Calculated properties

r2SCAN+U gives BaMoO3 (space group P4/mmm) a bulk modulus B of 173 GPa.
r2SCAN+rVV10 predicts that TiMoO4F2 (space group P21/m) has a bulk modulus B of 60 GPa.
r2SCAN predicts that Nb4SiC2 (space group Cmcm) has a bulk modulus B of 239 GPa.
r2SCAN predicts that ScHfCr3As5 (space group R3m) has a bulk modulus B of 104 GPa.
r2SCAN gives YFeAl (space group Pnma) a bulk modulus B of 77 GPa.
r2SCAN+U predicts that Fe3(BO3)2 (space group Pnnm) has a bulk modulus B of 144 GPa.
As measured, CaSi2B2O8 (danburite, Pnma) has a bulk modulus of 113.6 GPa (single crystal, 298 K, pressure derivative fixed at 4, single-crystal X-ray diffraction). r2SCAN predicts that CaSi2B2O8 (space group P-1) has a bulk modulus B of 169 GPa.
r2SCAN predicts that Na4WO5 (space group P-1) has a bulk modulus B of 70 GPa.
r2SCAN+U gives Ni2BO4 (space group Pnma) a bulk modulus B of 191 GPa.
r2SCAN predicts that FeCoB (space group Fmmm) has a bulk modulus B of 263 GPa.
r2SCAN+rVV10 gives TiMnOsAl (space group F-43m) a bulk modulus B of 152 GPa.
r2SCAN gives NbFeB2 (space group Pnma) a bulk modulus B of 227 GPa.
r2SCAN predicts that Co2AlSi2 (space group P-3m1) has a bulk modulus B of 197 GPa.
r2SCAN gives WMn3Al4Si4 (space group C2) a bulk modulus B of 133 GPa.
r2SCAN predicts that TlCuFe2Se2S2 (space group Ccc2) has a bulk modulus B of 23 GPa.
r2SCAN+D4 predicts that C16H2O6N16Se18S2 (space group P-1) has a bulk modulus B of 10 GPa.
r2SCAN gives ReFe16Al34 (space group I4/m) a bulk modulus B of 128 GPa.
r2SCAN+rVV10 gives Cd2PbAs2 (space group P-3m1) a bulk modulus B of 59 GPa.
r2SCAN gives Zn4SnGe4As6Te (space group F-43m) a bulk modulus B of 63 GPa.
r2SCAN gives Nb6BiSb (space group F4132) a bulk modulus B of 174 GPa.
r2SCAN predicts that Sc8Ti10N21 (space group Cm) has a bulk modulus B of 201 GPa.
r2SCAN predicts that ordered Sr0.5Ca0.5NiO2 (space group I4/mmm) has a bulk modulus B of 123 GPa.
r2SCAN predicts that PdBi2 (space group I4/mmm) has a bulk modulus B of 52 GPa.
r2SCAN predicts that MnMo3N2 (space group Imm2) has a bulk modulus B of 259 GPa.
r2SCAN gives TiNb2Fe6Sn3 (space group Immm) a bulk modulus B of 143 GPa.
r2SCAN+U predicts that MgTi3O4 (space group Pm-3m) has a bulk modulus B of 167 GPa.
r2SCAN gives Rh4PtZn4Ge (space group R-3m) a bulk modulus B of 203 GPa.
r2SCAN predicts that Ti4VCo2B12 (space group Immm) has a bulk modulus B of 276 GPa.
r2SCAN predicts that Ba2LaTc2O6N (space group I4/mmm) has a bulk modulus B of 147 GPa.
r2SCAN gives MnTiTe2 (space group R-3m) a bulk modulus B of 54 GPa.
r2SCAN predicts that NaLaRu4As4 (space group P4/mmm) has a bulk modulus B of 76 GPa.
Measurements on MnSi (P213) find a bulk modulus of 167 GPa (X-ray diffraction in a diamond anvil cell). r2SCAN gives MnSi (space group P4/mmm) a bulk modulus B of 141 GPa.